* Ag2NbS4Ta (space group P-6m2): HSE06 hybrid DFT atomic volume 19 Å³ per atom
* O2Sn (space group Pnma), spin-restricted: PBE0 atomic volume 13 Å³ per atom [experiment: O2Sn (P42/mnm): volume 11.92 Å³/atom (diffraction)]
* DyO6Pb2Ta (space group P21/c): r2SCAN meta-GGA atomic volume 15 Å³ per atom
* S2Si (space group R3m): rev-vdW-DF2 atomic volume 18 Å³ per atom [experiment: S2Si (I-42d): volume 21.34 Å³/atom (diffraction)]
* LuZn3Hf3F21 (space group Cmc21): PBE0 atomic volume 17 Å³ per atom
* CrInO3 (space group R-3): r2SCAN meta-GGA atomic volume 11 Å³ per atom
* GeH3K (space group Pnma): r2SCAN meta-GGA atomic volume 17 Å³ per atom
* CuPtGe2O7 (space group Cmmm): r²SCAN+U atomic volume 10 Å³ per atom
* B10S2Sc7 (space group P-6m2): r2SCAN meta-GGA atomic volume 12 Å³ per atom
* C2Cl2Hf2NSc2 (space group P-3m1): r2SCAN meta-GGA atomic volume 15 Å³ per atom
* Hg2CdZnSeS3 (space group Cm): r²SCAN+rVV10 atomic volume 24 Å³ per atom
* GaRhRuZr (space group F-43m): revTPSS atomic volume 15 Å³ per atom